Calculated properties

Hf4AlGeC2 (space group P-6m2) by PET-OMat-S (machine-learned potential) => volume 16.4 Å³/atom
ordered Mg0.2Hg0.2Zn0.6Te (space group R3m) by PET-MAD-S 1.6 (machine-learned potential) => volume 30.9 Å³/atom
Ge3Sb2S3Te3 (space group Cm), ε_biax = +1.5% in the (100) plane by DFT (r2SCAN) => volume 29.0 Å³/atom
Ag2GaAlS4 (space group Aem2) by DFT-PBEsol => volume 21.0 Å³/atom
TiMnMoO7 (space group P-1) by PBE+U => volume 14.5 Å³/atom
InSb (space group Pmmn), -2.25% uniaxial strain along [100] by PET-OMAD-S (machine-learned potential) => volume 26.5 Å³/atom; vs expt.: unstrained InSb (F-43m): volume = 33.98 Å³/atom (diffraction)
cotunnite (lead chloride) by DFT-PBE => volume 28.1 Å³/atom; vs expt.: volume = 25.91 Å³/atom (diffraction)
Zr3Al3C5 (space group P63/mmc) by DFT-PBEsol => volume 12.0 Å³/atom
HfS2 (hafnium disulfide) (space group P42/nmc) by DFT-PBE => volume 20.4 Å³/atom
HfNiSi (space group F-43m), P = 4 GPa by DFT (r2SCAN) => volume 15.4 Å³/atom
ε-InSe (space group P-6m2) by PBE+D3(BJ) => volume 29.3 Å³/atom
TaRu (space group P4/mmm), +3.6% uniaxial strain along [100] by PET-OMAD-S (machine-learned potential) => volume 15.5 Å³/atom; vs expt.: unstrained TaRu (P4/mmm): volume = 15.79 Å³/atom (diffraction)
ordered BaS0.5Te0.5 (space group R-3m) by PET-OMat-S (machine-learned potential) => volume 38.7 Å³/atom
AuCu2Sn (space group Amm2), -0.5% biaxial strain in the (001) plane by PET-OMat-S (machine-learned potential) => volume 16.5 Å³/atom
Al2S3 (aluminum sulfide) (space group P61), P = 2 GPa by PET-OMat-S (machine-learned potential) => volume 20.7 Å³/atom
Lu2CoRu5B4 (space group Cmmm), +2% biaxial strain in the (010) plane by AM05 => volume 12.6 Å³/atom
fluorite-type platinum dialuminide by DFT (r2SCAN) => volume 17.1 Å³/atom; vs expt.: volume = 17.20 Å³/atom (diffraction)
rhodochrosite (MnCO3) (space group R-3c) by SevenNet-l3i5 (machine-learned potential) => volume 10.8 Å³/atom; vs expt.: volume = 10.29 Å³/atom (295 K, diffraction)
PtCu (space group Amm2) by DFT (LDA) => volume 13.8 Å³/atom
BiNbC2 (space group P63mc), P = 1 GPa by r2SCAN+D3(BJ)-ATM => volume 18.8 Å³/atom
InGa3Sb4 (space group R3m), at 8 GPa by vdW-DF-C09 => volume 27.1 Å³/atom
zinc-blende GaN (space group F-43m) by SevenNet-0+D3(BJ) (machine-learned potential) => volume 11.5 Å³/atom; vs expt.: GaN (P63mc): volume = 11.52 Å³/atom (diffraction)
HfSn3S7Se (space group Pm) by optB88-vdW => volume 23.9 Å³/atom
L12-ordered Fe3Pt by DFT (r2SCAN) => volume 13.1 Å³/atom; vs expt.: volume = 12.97 Å³/atom (diffraction)